{"formula": "SrCdBi", "sg": "P-6m2", "xc": "DFT (r2SCAN)", "magnetic moment per atom [μB per atom]": 0.00}
{"formula": "K2Zr(PO4)2", "sg": "P-3m1", "xc": "r2SCAN+rVV10", "magnetic moment per atom [μB per atom]": 0.00}
{"formula": "Sr2(HSO4)2(SO4)", "sg": "C2/c", "xc": "r2SCAN+rVV10", "magnetic moment per atom [μB per atom]": 0.00}
{"formula": "Fe2TiS4", "sg": "C2/m", "xc": "DFT (r2SCAN)", "magnetic moment per atom [μB per atom]": 0.00}
{"formula": "GeO2 (germanium dioxide)", "sg": "I4/m", "xc": "hybrid DFT (HSE06)", "magnetic moment per atom [μB per atom]": 0.00}
{"formula": "Cs2MgMnF6", "sg": "P4/mmm", "xc": "r2SCAN+U", "magnetic moment per atom [μB per atom]": 0.00}
{"formula": "gamma-silver iodide", "xc": "hybrid DFT (HSE06)", "magnetic moment per atom [μB per atom]": 0.00}
{"formula": "V4Os2BeSi", "sg": "P1", "xc": "DFT (r2SCAN)", "magnetic moment per atom [μB per atom]": 0.00}
{"formula": "SrOs2O6", "sg": "P-31m", "xc": "DFT (r2SCAN)", "magnetic moment per atom [μB per atom]": 0.00}
{"formula": "NaLiCl2", "sg": "Fd-3m", "xc": "DFT (PBE)", "magnetic moment per atom [μB per atom]": 0.00}
{"formula": "CaCrB2O5", "sg": "P-1", "xc": "r2SCAN+U+rVV10", "magnetic moment per atom [μB per atom]": 0.00}
{"formula": "Li2ThTeO6", "sg": "P42/m", "xc": "DFT (r2SCAN)", "magnetic moment per atom [μB per atom]": 0.00}
{"formula": "FeBr3 (iron(III) bromide)", "sg": "R-3c", "xc": "r2SCAN+U+rVV10", "magnetic moment per atom [μB per atom]": 0.00}
{"formula": "Rb2PbCl6", "sg": "Fm-3m", "xc": "r2SCAN+U", "magnetic moment per atom [μB per atom]": 0.00}
{"formula": "RhVO4 (rhodium vanadate)", "sg": "Cmcm", "xc": "DFT (r2SCAN)", "magnetic moment per atom [μB per atom]": 0.00}
{"formula": "LiAlF4 (lithium tetrafluoroaluminate)", "sg": "F-43m", "xc": "hybrid DFT (HSE06)", "magnetic moment per atom [μB per atom]": 0.00}
{"formula": "SrSi2", "sg": "P42/mmc", "xc": "DFT (r2SCAN)", "magnetic moment per atom [μB per atom]": 0.00}
{"formula": "Cs2HgCl2", "sg": "P4/nmm", "xc": "r2SCAN+rVV10", "magnetic moment per atom [μB per atom]": 0.00}
{"formula": "Cu2GeS3 (copper germanium sulfide)", "sg": "P31", "xc": "DFT (r2SCAN)", "magnetic moment per atom [μB per atom]": 0.00}
{"formula": "Cr3IrN", "sg": "Pm-3m", "xc": "DFT (r2SCAN)", "magnetic moment per atom [μB per atom]": 0.34}
{"formula": "Rb3I2Cl3", "sg": "Cmcm", "xc": "DFT (PBE)", "magnetic moment per atom [μB per atom]": 0.00}
{"formula": "SrPt2Ge2", "sg": "P4/nmm", "xc": "DFT (r2SCAN)", "magnetic moment per atom [μB per atom]": 0.00}
{"formula": "Ca2FeMoO6", "sg": "P21/c", "xc": "DFT (PBE)", "magnetic moment per atom [μB per atom]": 0.40, "experiment": "net moment 0.36 μB/atom (give or take 0.1, with Fe on 4% of the Mo sites, at 5 K, by SQUID magnetometry, on a polycrystal)"}
{"formula": "Cs4CrP2Cl2", "sg": "C2/m", "xc": "r2SCAN+rVV10", "remark": "the magnetic order is undecided", "magnetic moment per atom [μB per atom]": 0.22}
{"formula": "LiAgAl2S4", "sg": "I-4", "xc": "DFT (r2SCAN)", "magnetic moment per atom [μB per atom]": 0.00}
{"formula": "CrF3", "sg": "P42/mnm", "xc": "r2SCAN+U", "magnetic moment per atom [μB per atom]": 0.00}
{"formula": "ZnGa2SiP4", "sg": "I-42m", "xc": "r2SCAN+rVV10", "magnetic moment per atom [μB per atom]": 0.00}
{"formula": "CsAgPdF4", "sg": "I-4m2", "xc": "r2SCAN+rVV10", "magnetic moment per atom [μB per atom]": 0.00}
{"formula": "K2AgCuF6", "sg": "I4/mmm", "xc": "DFT (r2SCAN)", "magnetic moment per atom [μB per atom]": 0.00}
{"formula": "Zr2TlN", "sg": "P63/mmc", "xc": "DFT (r2SCAN)", "magnetic moment per atom [μB per atom]": 0.00}
{"formula": "Mn2Co", "sg": "I4/mmm", "xc": "DFT (r2SCAN)", "magnetic moment per atom [μB per atom]": 0.00}
{"formula": "La2ErO3(BO3)", "sg": "C2/m", "xc": "DFT (PBE)", "remark": "4f moments left out", "magnetic moment per atom [μB per atom]": 0.00}